First-principles data

RPBE gives ordered Sc0.5Al0.5N in Pna2_1, orthorhombic (remark: doubtful: it includes the strain energy of another functional's geometry) a heat of formation of -1.32 eV atom⁻¹. DFT (PBEsol) predicts that NaLiBi2O6 in R3, rhombohedral (on the lattice of NaLiNb2O6) has an average electron effective mass of 0.45 m₀. PET-MAD-S 1.6 (machine-learned potential) predicts that Hf2Zr2C3N in R-3m, rhombohedral has a bulk modulus of 220 GPa. DFT (PBEsol) predicts that Sc3Co2Ge3 in Cmcm, orthorhombic has a mean density of states in a window of roughly ±0.4 eV centred on EF of 0.664 states/eV per atom. SevenNet-l3i5 (machine-learned potential) gives DyBi2O4Cl in P4/mmm, tetragonal a heat of formation of -2.06 eV atom⁻¹. DFT-LDA predicts that fcc iridium has a mean atomic volume of 13.9 A^3/atom. Measurements on it find a volume of 14.15 Å³/atom (diffraction). Stillinger-Weber (force field) gives 4H-zinc(II) sulfide (started as P63mc) a total energy with respect to the R3m structure of 0.00 meV atom⁻¹. DFT (PBE) gives Li2GaAlO4 in C2/m (-3% biaxial strain in the (010) plane) a calculated electronic band gap of 5.09 eV.